With HSE06, we obtain for wurtzite ZnTe (P63mc) (+2.25% shear strain between [0001] and [1-100]) a calculated smallest direct gap of 2.245 eV. In experiments on ZnTe (P63mc), the band gap is 2.3 eV (nanostructure, micro-photoluminescence of single nanowires at room temperature).
Calculations on AsSeCl (C2/m, no. 12) (under an applied pressure of 1 GPa) with DD-PBE0 yield a calculated smallest direct gap of 1.896 eV.
With HSE06, we obtain for GaAl2P2As (P3m1) (at 2 GPa) a calculated smallest direct gap of 2.655 eV.
With HSE06, we obtain for cubic distrontium silicide (Fm-3m, no. 225) (under biaxial strain of +1.6% in the (001) plane) a calculated smallest direct gap of 0.759 eV.
With LDA, we obtain for SbCl2Br (P1, no. 1) a calculated smallest direct gap of 1.734 eV.
Calculations on InGa4P3Sb2 (R3m) (+1.5% biaxial strain in the (0001) plane) with r²SCAN50 yield a calculated smallest direct gap of 2.283 eV, an energy relative to the unstrained cell of 5.895 meV/atom and a mean in-plane stress, positive in tension of 2.535 GPa.
With HSEsol, we obtain for BeHg2Zn2Se5 (I-4m2, no. 119) a calculated smallest direct gap of 1.345 eV and a hole mass (harmonic mean over directions) of 0.225 m_e.
With HSE06, we obtain for SrMg3SnN4 (Cm, no. 8) (under biaxial strain of +1.5% in the (001) plane) a calculated smallest direct gap of 2.141 eV, an energy relative to the unstrained cell of 3.039 meV/atom and a mean in-plane stress, positive in tension of 2.213 GPa.